Computed values

Crystal & Symmetry & System & Method & Remark & Result & measured \\
\hline
BC8 elemental silicon & - & -1% (111) biaxial strain & GFN1-xTB (tight binding) & - & calculated band gap 0.00 eV & unstrained Si (Ia-3): band gap 0.03 eV (far-infrared transmission) \\
ZnAlPSe & R3m & - & PET-OMAD-S (machine-learned potential) & - & bulk modulus K 73 GPa & - \\
Ti-Co-Ir-Al compound TiCoIrAl & Pmmm & at the lattice parameters of TiCoNiAl & HISS & - & net spin moment 0.26 Bohr magnetons per atom & - \\
K2NiF4-type Rb2MgF4 & I4/mmm & - & r2SCAN & - & heat of formation -3.40 eV per atom & - \\
yttrium zinc germanide (Y4ZnGe3) & P4/mmm & - & HSE06 & doubtful: it includes the strain energy of another functional's geometry & heat of formation -0.62 eV per atom & - \\
AgInTe2 & I-42d & +2.25% uniaxial strain along [110] & r2SCAN+rVV10 & - & volume 33.6 A^3/atom & unstrained AgInTe2 (I-42d): volume 33.02 Å³/atom (diffraction) \\
Mg-Y-Fe compound Mg2YFe2 & I4/mmm & - & HSE06 & doubtful & volume 21.4 A^3/atom & - \\
Mg4Hg2Se2TeS3 & C2 & - & r2SCAN & - & heat of formation -1.03 eV per atom & - \\